LaNiSnH2 (P63/mmc), (11-20) surface, 4.4 Å film | GGA-PBE | film thickness (nucleus to nucleus) 2.937 Å | minimum atomic pair distance r_min 1.590 Å
Li2TaNbO6 (R3) | GGA-PBEsol | vt (polycrystal) 2.605 km s⁻¹ | Debye characteristic temperature from elastic data 389.1 K
Ge2SbGaTe5 (P3m1) | DFT-LDA | formation energy per atom -0.13 eV atom⁻¹
ordered Mg₀.₂₅Zn₀.₇₅O(010) surface (Amm2), 4.0 Å film | SevenNet-0 (machine-learned potential) | specific surface energy 2.41 J/m^2
LiCuClBr(112̄0) surface (P3m1), 7.8 Å film | PET-MAD-S 1.6 (machine-learned potential) | specific surface energy 0.12 J/m^2
HfO2, (001) film, about 8 Å thick | GGA-PBE | electron affinity 2.04 eV
gadolinium indium nitride (GdInN₂) (R3̄m) | GGA-PBE | net magnetization 1.75 μB per atom
LiNiOS (P3m1), (11-20) surface, 7.5 Å film | r²SCAN+rVV10 | vacuum work function 3.50 eV
ZrTiCl8 (P2) | PET-MAD-S 1.6+D3(BJ) (machine-learned potential) | B0 13 GPa
NaNCO (R3m), (11-20) surface, 6.9 Å film | r²SCAN+rVV10 | valence band maximum below the vacuum level 6.51 eV
ordered In₀.₅Ga₀.₅Se (P6̄m2), Zn_In defect, 1 in 8 | PBE+D3(BJ) (remark: doubtful: the moment doesn't fit the electron count, so bands are partly filled on this k-mesh) | net magnetic moment of the simulation cell (spin only) 0.543 μB | largest local spin magnetic moment μ_spin 0.021 μB
ordered Sn₀.₅Si₀.₅C (P3m1), Sn_Si⁰ defect (site 1 of 2), 32-atom cell | PBE+D3 | theoretical maximum gap around the Fermi energy 1.210 eV | theoretical HOMO-LUMO gap 1.210 eV
Li₅GaN₂Te (P4/mmm), Sb_Te defect, 1 in 4 | GGA-PBEsol | a 4.304 Å | c lattice constant 7.452 Å | avg. dopant–NN distance (12 neighbors) 2.873 Å | per-atom volume change ΔV/V0 -0.630 %
tetragonal LaOCl | GGA-PBE | mean atomic volume 19.9 Å^3/atom; vs measured: volume 19.47 Å³/atom (293 K, diffraction)
CdI2-type MgCl₂, V_Cl⁰ defect, under +1% of biaxial strain in the (0001) plane, 27-atom cell, Mg-rich | MACE-MPA-0+D3(BJ) (machine-learned potential) | E_form 0.42 eV
trigonal Se (P3221), neutral Se vacancy, 27-atom cell, from the pure elements | DFT-LDA (remark: doubtful: it includes the strain energy of another functional's geometry) | E_form 1.38 eV
tungsten titanium oxide (WTiO₄) (Pmma), (100) slab, 3.9 Å film | WC | vacuum work function 4.41 eV
HfZrP₂Cl₂ (Pm), isolated sheet, 2 layers | PBE+D3(BJ) (remark: doubtful) | electron affinity 5.37 eV
Al2PAs (R3m), (11-20) surface, 9.9 Å film | GGA-PBE | ⟨dNN⟩ 2.393 Å | film thickness (nucleus to nucleus) 8.579 Å | minimum atomic pair distance r_min 2.326 Å
intermetallic MnFe₃ (Cmmm) | PET-OMat-S (machine-learned potential) | G_Hill 80.80 GPa | polycrystalline Young's modulus (Hill) 207.7 GPa
m-GaTe, isolated sheet, 1 layer | PBE0@PBE | theoretical smallest valence-to-conduction band gap at the same k-point 2.667 eV; vs measured: GaTe (C2/m): band gap 1.67 eV (nanostructure, 4 layers, room-temperature photoluminescence peak)
ordered Bi₄Te₀.₅Se₂.₅ (P2/m) | PET-OMAD-S+D3(BJ) (machine-learned potential) | B0 46 GPa
orthorhombic GeS, isolated sheet, 3 layers | r²SCAN+rVV10 | theoretical smallest valence-to-conduction band gap at the same k-point 1.575 eV; vs measured: bulk GeS (Pnma): smallest direct gap 1.6 eV (single crystal, room-temperature absorption)
HfTiO4 (Cm), Pd substituting for Ti (6-fold site), 1 in 8 | GGA-PBE | theoretical maximum gap around the Fermi energy 1.169 eV | theoretical HOMO-LUMO gap 1.169 eV; vs measured: HfTiO4 (orthorhombic, Pbcn): optical gap 3.42 eV (nanostructure, nanocrystalline sputtered film, allowed indirect transition, optical transmission)
ordered Al₀.₇₅Ga₀.₂₅As (P4̄3m) | MACE-MPA-0 (machine-learned potential) | G_Hill 34.65 GPa | polycrystalline Young's modulus (Hill) 90.77 GPa | ΔE_mix vs. F4̄3m GaAs and F4̄3m AlAs -1.956 meV atom⁻¹ | isotropic Poisson ratio (VRH) 0.310 | calculated Vickers hardness (empirical relation) 5.233 GPa | longitudinal sound velocity vl (polycrystalline) 5.619 km s⁻¹
intermetallic IrSn₂ (Fm3̄m) | r²SCAN (remark: doubtful: it includes the strain energy of another functional's geometry) | formation energy per atom -0.34 eV atom⁻¹
titanium vanadium silicide (TiVSi₄) (Amm2) | DFT-LDA | mean atomic volume 13.0 Å^3/atom
yttrium boride (YB₆) (Pm3̄m), V_Y⁰ defect, 28-atom cell | DFT-LDA | D(E) averaged from about 0.4 eV below to about 0.4 eV above EF 0.062 states/eV per atom
yttrium gold germanide (YAuGe) (P6₃mc), (112̄0) slab, 8.8 Å film | PET-OMat-S (machine-learned potential) | specific surface energy 1.16 J/m^2
GeSi3C3Sn (P3m1), Sb substituting for Ge, 1 in 4 | r²SCAN | energy of substitution 1.77 eV
TiNiSi2 (Pmn21), (100) surface, 7.6 Å film | GGA-PBE | specific surface energy 1.35 J/m^2
ZnGeCl₆ (C2), isolated sheet, 1 layer | rev-vdW-DF2 | formation energy per atom -0.97 eV atom⁻¹